DFT results

Q: What does HSE06 give for CdHfN2 (I41/amd)?
A: The calculated band gap is 1.6 eV.

Task: estimate the PET-OMat-S (machine-learned potential) result for LiBa2CuP2 (P-6m2).
Answer: elastic stiffness c44 31.96 GPa, Hill-averaged Poisson ratio 0.223, longitudinal sound speed in the polycrystalline material 4.461 km s⁻¹, transverse elastic wave velocity in the polycrystal 2.664 km s⁻¹ and elastic-constant Debye temperature T$_{D}$ 301.6 K

In experiments on unstrained LiCrO2 (R-3m), the volume is 8.76 Å³/atom (diffraction).
Q: What does rigid-ion Morse (force field) give for lithium chromite (LiCrO$_{2}$) (C2/m) (-0.75% (001) biaxial strain) (remark: doubtful: it relaxed to a cell whose proportions differ from the given one's by over 8%)?
A: The average volume per atom is 9 Å³ per atom.

Task: estimate the r2SCAN result for SrGeTe2 (P4/mmm) (on the lattice of CaGeTe2) (remark: doubtful).
Answer: directionally averaged hole effective mass (harmonic mean) 0.090 m0

Task: estimate the r2SCAN result for NaAlTe$_{2}$ (I$\bar{4}$2d).
Answer: average volume per atom 34 Å³ per atom

Q: What does MACE-MPA-0 (machine-learned potential) give for NaCdCl$_{3}$ (R$\bar{3}$)?
A: The elastic stiffness c44 is 8.57 GPa, the Hill-averaged Poisson ratio is 0.333, the longitudinal sound speed in the polycrystalline material is 3.423 km s⁻¹, the transverse elastic wave velocity in the polycrystal is 1.715 km s⁻¹ and the elastic-constant Debye temperature T$_{D}$ is 193.6 K.

Q: What does SevenNet-l3i5 (machine-learned potential) give for CoNi3Se2S2 (Cmm2)?
A: The enthalpy of formation is -0.4 eV/atom.

Q: What does r2SCAN give for Cs$_{2}$PdF$_{3}$Br (Amm2) (-1.5% (001) biaxial strain)?
A: The average volume per atom is 26 Å³ per atom.

Q: What does PBEsol+DMFT give for AuNiS$_{2}$ (P6$_{3}$/mmc)?
A: The largest local d moment surviving at long times in the paramagnet is 0.278 Bohr magnetons, the largest unscreened (instantaneous) d-shell local moment is 1.141 Bohr magnetons and the quasiparticle mass enhancement is 1.371.

Task: estimate the PBEsol result for ZnSiN2 (R-3m) (on the lattice of ZnCN2).
Answer: density of states N(E) averaged over approximately E$_{F}$ ± 0.2 eV 0.155 states/eV per atom and average v$_{F}$ 3.276 10⁵ m/s

Q: What does PBEsol give for tantalum monophosphide (TaP) (I4$_{1}$md) (+1.5% (100) biaxial strain)?
A: The average volume per atom is 16 Å³ per atom.

Q: What does PBEsol give for Al2SnS (I-42d)?
A: The bulk elastic modulus is 55 GPa.

Task: estimate the HSE06+BSE result for CaPAsO6 (P312).
Answer: electron–hole binding energy of the lowest direct excitonic state 1.414 eV, lowest bright exciton energy 5.361 eV and 589 nm refractive index with excitonic contributions included 1.812

Q: What does HSE06+D3(BJ) give for ruthenium tetraoxide (RuO$_{4}$) (C2/c)?
A: The calculated band gap is 3.5 eV.

Q: What does SevenNet-l3i5 (machine-learned potential) give for Pd$_{3}$Si$_{4}$ (C2/m)?
A: The bulk elastic modulus is 129 GPa.

Q: What does HSE12s give for YLa$_{2}$O$_{4}$Cl (P4/mmm)?
A: The calculated band gap is 4.0 eV.

Task: estimate the PBEsol result for ThPb (R$\bar{3}$m).
Answer: enthalpy of formation -0.2 eV/atom

Task: estimate the r2SCAN result for Ru$_{6}$Al$_{5}$Si (Cmmm).
Answer: density of states N(E) averaged over approximately E$_{F}$ ± 0.4 eV 0.620 states/eV per atom

Task: estimate the HSE06 result for Sc6AlN7 (I4/mmm).
Answer: calculated E$_{g}$ (direct) 0.995 eV

Task: estimate the PBEsol+DMFT result for fcc elemental rhodium (+2% uniaxial deformation along [110], cell otherwise fixed).
Answer: largest local d moment surviving at long times in the paramagnet 0.140 Bohr magnetons, largest unscreened (instantaneous) d-shell local moment 1.329 Bohr magnetons and quasiparticle mass enhancement 1.237

Q: What does r2SCAN give for Ti4TaAl5 (P4/mmm)?
A: The enthalpy of formation is -0.4 eV/atom.

Task: estimate the LDA result for TaAu (P4/mmm).
Answer: enthalpy of formation -0.1 eV/atom

Task: estimate the r2SCAN result for Nb$_{4}$Co$_{3}$Ni$_{3}$Ti$_{2}$ (Pm).
Answer: density of states N(E) averaged over approximately E$_{F}$ ± 0.4 eV 1.175 states/eV per atom

Q: What does HSE06+D3 give for hafnium trisulphide (HfS$_{3}$) (Cmcm)?
A: The average volume per atom is 21 Å³ per atom.

Task: estimate the HSE06 result for FrKNaAs (P$\bar{3}$m1).
Answer: calculated E$_{g}$ (direct) 0.294 eV, G$_{Hill}$ 4.39 GPa, modulus of elasticity (Hill average) 10.47 GPa, elastic stiffness c11 27.47 GPa, elastic stiffness c12 7.14 GPa and elastic stiffness c13 2.01 GPa

Task: estimate the PBEsol result for V$_{6}$CrFe (Cmmm) (5 GPa).
Answer: average volume per atom 12 Å³ per atom

Task: estimate the HSE06 result for In$_{4}$Al$_{2}$P$_{5}$As (P3m1) (+0.8% (0001) biaxial strain).
Answer: out-of-plane strain normal to (0001) -0.440 %

Q: What does r2SCAN-L give for Mo$_{4}$SnS$_{6}$Se$_{4}$ (P3m1) (0.5 GPa)?
A: The density of states N(E) averaged over approximately E$_{F}$ ± 0.4 eV is 0.496 states/eV per atom.

Task: estimate the r2SCAN0 result for C$_{2}$H$_{3}$AgClN (P2$_{1}$/m) (0.5 GPa).
Answer: calculated band gap 5.3 eV

Task: estimate the evGW0@PBEsol result for HfSn$_{4}$S$_{7}$Se$_{3}$ (P3m1).
Answer: calculated band gap 1.5 eV

Q: What does HSE06 give for Cd4Hg2SeSTe4 (C222) (+1% biaxial strain in the (001) plane, other dimensions held)?
A: The calculated band gap is 0.7 eV.

Q: What does LDA give for Sr$_{2}$Ca$_{3}$Pt$_{2}$ (C2/m)?
A: The enthalpy of formation is -0.7 eV/atom.